Within rev-vdW-DF2, YAgSn in F-43m is found to have a near-Fermi-level density of states (DOS, window half-width ≈ 0.2 eV) of 0.138 states/eV per atom.
Within DFT (PBEsol), tetragonal Ag1 Co1 Ti1 in I4mm, tetragonal (remark: without LO-TO splitting) is found to have a highest-frequency Γ mode without LO–TO splitting of 274 cm^-1.
MgZnS2 in P3m1 (+2.4% biaxial strain in the (0001) plane) was studied in HSE06 hybrid DFT, where its calculated minimum direct energy gap equals 3.423 eV.
Within BEEF-vdW, AuAgCl6 in R-3 (remark: without LO-TO splitting) is found to have a highest-frequency Γ mode without LO–TO splitting of 276 cm^-1.
monoclinic Se in C2/m, monoclinic was studied in rVV10, where its volume per atom equals 28.9 Å3/atom. Experimentally, Se (P21/c) has a volume of 30.13 Å³/atom (diffraction).
cubic Co2 Ga1 Ti1 in Fm3̄m, cubic was studied in r2SCAN-L, where its near-Fermi-level density of states (DOS, window half-width ≈ 0.2 eV) equals 0.372 states/eV per atom, its average Fermi velocity equals 3.375 10⁵ m/s, its spin polarization P close to the Fermi level equals 90.77 % and its maximum spin magnetic moment on a single atom equals 0.668 Bohr magnetons.
Within DFT (PBEsol), L21 NbCo₂Al is found to have a lowest optical phonon frequency at Γ (imaginary shown as negative) of 211.9 cm^-1.
Within r2SCAN+D3(BJ), YGaAl3N5 in Imm2 (+1.5% biaxial strain in the (100) plane) is found to have a mean clamped-ion dielectric constant of 5.208 and a static refractive index n(0) averaged over directions of 2.282.
Within r2SCAN+SOC, tetragonal Ag4 Pd1 Pt1 Y6 in I4/mmm, tetragonal is found to have a ΔE_f of -0.60 eV per atom.
Within rev-vdW-DF2, Au2CaSnSe2Te2 in C2 (remark: doubtful: it relaxed to a cell whose proportions differ from the given one's by over 8%) is found to have a volume per atom of 30.3 Å3/atom.
Within vdW-DF3-opt1, trigonal O6 Sn2 Zr1 in P3̄1m, trigonal is found to have a volume per atom of 12.3 Å3/atom.
monoclinic Al1 In4 P2 Sb3 in Cm, monoclinic (biaxially strained by +0.5% in the (001) plane) was studied in DFT (PBEsol), where its elastic strain energy equals 0.359 meV atom⁻¹ and its average in-plane normal stress (+ tensile, − compressive) equals 0.386 GPa.
Within r2SCAN meta-GGA, Ca2MgSe3 in P-3m1 (remark: without LO-TO splitting) is found to have a highest-frequency Γ mode without LO–TO splitting of 290 cm^-1.
ZnSe in P3m1 (+1% biaxial strain in the (0001) plane) was studied in HSE06 hybrid DFT, where its calculated band-gap energy equals 2.36 eV. As measured, unstrained ZnSe (zincblende, F-43m) has a band gap of 2.7 eV (298 K).
Within DFT (PBEsol), orthorhombic Ge1 O4 Zr1 in Cmmm, orthorhombic (biaxially strained by -0.75% in the (001) plane) (remark: without LO-TO splitting) is found to have a highest-frequency Γ mode without LO–TO splitting of 795 cm^-1. Experimentally, unstrained Ge1 O4 Zr1 (I41/a) has a highest zone-centre phonon of 802 cm⁻¹ (powder, Raman spectroscopy).
Within MACE-MPA-0 (machine-learned potential), monoclinic As2 Cd2 P1 Sb1 Si2 in C2, monoclinic is found to have a Hill shear modulus of 22.39 GPa, a Hill-averaged Young's modulus of 59.67 GPa, an ω_max(Γ) of the simulation cell of 402.9 cm^-1, an E_mix (ref. Cd₂Si₂PAs₃ and Cd₂Si₂PSb₃, both C2) of 4.387 meV atom⁻¹, a Poisson's ratio ν_H in the Hill approximation of 0.332 and a polycrystalline longitudinal sound velocity of 4.315 km s⁻¹.
Within r2SCAN meta-GGA, LaScNi4In2 in P-6m2 is found to have a ΔE_f of -0.37 eV per atom.
Within DFT (PBEsol), orthorhombic C1 Ge3 Si2 Sn2 in Pmm2, orthorhombic is found to have a transverse elastic wave velocity in the polycrystal of 2.769 km s⁻¹ and an elastic Debye temperature θ_D of 332.1 K.
rhombohedral Ba1 Ge1 N1 in R3̄m, rhombohedral was studied in HSE06 hybrid DFT, where its volume per atom equals 25.4 Å3/atom.
rhombohedral N2 Si1 Zn1 in R3̄m, rhombohedral (+0.5% uniaxial strain parallel to [0001]) was studied in r2SCAN meta-GGA, where its average transverse strain equals -0.068 %.
tetragonal Bi6 Ga7 P1 in I4̄m2, tetragonal was studied in DFT (PBEsol) (remark: without LO-TO splitting), where its highest-frequency Γ mode without LO–TO splitting equals 270 cm^-1.
beta-Ga₂Se₃ (biaxially strained by +0.8% in the (001) plane) was studied in r2SCAN meta-GGA, where its static ε_r equals 10.5.
tetragonal Al1 Cu1 Ti2 in P4/mmm, tetragonal was studied in PET-OMat-S (machine-learned potential) (remark: without LO-TO splitting), where its highest-frequency Γ mode without LO–TO splitting equals 353 cm^-1.
Within BEEF-vdW, Ba2Ag5SbSe5S in Cm is found to have a ΔE_f of -0.72 eV per atom.